Simulation summary

hafnia, (100) slab, ca. 10 Å thick, outermost oxygen exchanged for sulfur by GGA-PBEsol → ionization potential 6.6 eV
BN [P-6m2], sheet, 3 layers by rev-vdW-DF2 → ionization potential 6.0 eV
ordered Sb₂Se₁.₅S₁.₅, 2D slab by GGA-PBEsol (remark: doubtful) → ionization potential 5.8 eV
1T-hafnium diselenide [P3̄m1], 2D slab, 3L by r2SCAN+rVV10 → ionization potential 5.8 eV
antifluorite lithium sulfide (110) [Fm3̄m], slab thickness = 6.0 Å by BLYP → ionization potential 5.1 eV
monoclinic ordered Sc₀.₆In₀.₄N (110) [C2/m], slab thickness = 9.1 Å by r²SCAN → ionization potential 4.1 eV
WMoS₂Te₂, 2D slab by GGA-PBEsol (remark: doubtful) → ionization potential 5.8 eV
tetragonal zirconium dioxide (100), slab thickness = 5.4 Å by GGA-PBEsol → ionization potential 4.8 eV
hexagonal lithium zinc antimonide (112̄0) [P6₃mc], slab thickness = 4.3 Å by HSE06@PBE → ionization potential 4.5 eV
boron phosphide, (110) slab, ~10 Å thick by GGA-PBEsol → ionization potential 5.6 eV
cubic aluminum nitride (110) [F4̄3m], slab thickness = 6.2 Å by GGA-PBEsol → ionization potential 5.8 eV [expt.: AlN (P63mc): ionisation energy = 9.5 eV (air-exposed epitaxial film, unchanged after sputter and anneal, synchrotron ARUPS)]
trigonal strontium cadmium arsenide SrCd₂As₂ (101̄1) [P3̄m1], slab thickness = 6.8 Å by GGA-PBE → ionization potential 3.8 eV
zinc-blende GaP [F-43m], (110) surface, 7.7 Å film by PW91 → ionization potential 5.5 eV [expt.: ionisation energy = 6.01 eV ((110) face)]
tetragonal LaSi₂NbO₈ (100) [I4̄m2], slab thickness = 10.3 Å by GGA-PBEsol → ionization potential 7.0 eV
In2PAs [P3m1], (11-20) surface, 8.4 Å film by GGA-PBE → ionization potential 5.2 eV
rhombohedral GaInPAs (112̄0) [R3m], slab thickness = 6.2 Å by LDA → ionization potential 5.2 eV